Computed values

## magnesium zinc scandium oxide (MgZnSc4O8) (F-43m), uniaxially strained by -2.4% along [001]
r2SCAN results
computed band-gap energy: 4.16 eV

## Al3BSb2As2 (Pmm2)
PBE results
remark: without LO-TO splitting
maximum zone-center phonon frequency (no LO-TO splitting): 510 1/cm

## platinum nickel silicide (PtNiSi3) (P3m1)
SCAN results
remark: doubtful: it includes the strain energy of another functional's geometry
formation enthalpy: -0.32 eV atom⁻¹

## AlGaInScO6 (R3), -3% (0001) biaxial strain
PBEsol results
computed min. direct gap: 3.266 eV

## tungsten titanium vanadium oxide (WTiV2O8) (Pm)
r2SCAN results
average volume per atom: 10.5 Å^3/atom

## platinum cobalt nickel silicide (PtCo2NiSi8) (R3m)
SevenNet-l3i5 (machine-learned potential) results
average volume per atom: 13.6 Å^3/atom

## Fe-Pt-Pd compound Fe3PtPd4 (P4/mmm)
LDA results
net spin moment: 1.32 Bohr magnetons per atom

## Ge2Si (I-4m2), +2% (110) biaxial strain
r2SCAN results
lowest Γ-point phonon frequency excluding acoustic modes (imaginary reported as negative): 83.76 1/cm

## Na5Cl4Br (R-3m), -2.25% (0001) biaxial strain
PBEsol results
computed min. direct gap: 4.095 eV

## magnesium hafnium tantalum oxide (MgHfTa2O8) (C2), uniaxially strained by +1% along [001]
PBE results
computed min. direct gap: 3.885 eV

## HfSnS4 (P2/m), +1.5% biaxial strain in the (100) plane
PBE+D3(BJ) results
average volume per atom: 22.5 Å^3/atom

## Al4TeSeS2 (P3m1)
PBE+D3(BJ) results
electron effective mass: 0.74 m₀

## Zn2SeTe (P2)
PBEsol results
length of lattice vector a: 7.116 angstrom
unit-cell edge length b: 4.109 angstrom
cell parameter along the c axis: 9.283 angstrom
calculated density: 6.192 g/cm^3
avg. NN distance r_NN: 2.521 angstrom
∠(a, c) of the conventional cell: 90.18 deg

## FeCdOS (R3m)
PET-OMat-S (machine-learned potential) results
remark: doubtful: it relaxed to a cell whose proportions differ from the given one's by over 8%
average volume per atom: 15.3 Å^3/atom

## cubic strontium titanate (Pm-3m), +2% (110) biaxial strain
PET-OMat-S (machine-learned potential) results
strain energy per atom: 10.15 meV atom⁻¹
avg. in-plane stress (+ = tension): 6.420 GPa

## Sn3HfS7Se (P3m1), under 6 GPa
HSE06@PBE results
computed min. direct gap: 1.757 eV

## zinc cadmium tin oxide (ZnCdSn2O6) (Cm), uniaxially strained by -2.25% along [001]
PBE0@PBE results
computed min. direct gap: 3.216 eV

## Pb7S4Se3 (R3m)
r2SCAN results
remark: doubtful: it includes the strain energy of another functional's geometry
formation enthalpy: -0.67 eV atom⁻¹

## anatase-type zirconia
PBEsol results
remark: without LO-TO splitting
maximum zone-center phonon frequency (no LO-TO splitting): 616 1/cm
lab value: ZrO2 (monoclinic, P21/c): highest zone-centre phonon = 753 cm⁻¹ (powder, Raman spectroscopy)

## MnFePtNi5 (Immm)
PBEsol results
length of lattice vector a: 5.064 angstrom
unit-cell edge length b: 5.065 angstrom
cell parameter along the c axis: 7.140 angstrom
calculated density: 10.87 g/cm^3
avg. NN distance r_NN: 2.528 angstrom
shortest center-to-vertex distance in the Ni coordination polyhedron: 2.528 angstrom

## Mg3Zn2CdS3Se3 (P31m), -2.4% uniaxial strain along [0001]
HSE06@PBE results
computed min. direct gap: 2.904 eV

## V-Fe compound VFe2 (P-3m1)
PET-OMat-S (machine-learned potential) results
remark: without LO-TO splitting
maximum zone-center phonon frequency (no LO-TO splitting): 272 1/cm

## tellurium (C2/m)
PBE+D3(BJ) results
calculated density: 6.766 g/cm^3
avg. NN distance r_NN: 3.128 angstrom
length of lattice vector a: 7.601 angstrom
unit-cell edge length b: 4.419 angstrom
cell parameter along the c axis: 5.594 angstrom
∠(a, c) of the conventional cell: 90.19 deg
lab value: Te (trigonal, P3121): density = 6.2 g/cm³ (298 K)

## AgTlSe2 (R-3m)
PET-OMat-S (machine-learned potential) results
lowest Γ-point phonon frequency excluding acoustic modes (imaginary reported as negative): 56.73 1/cm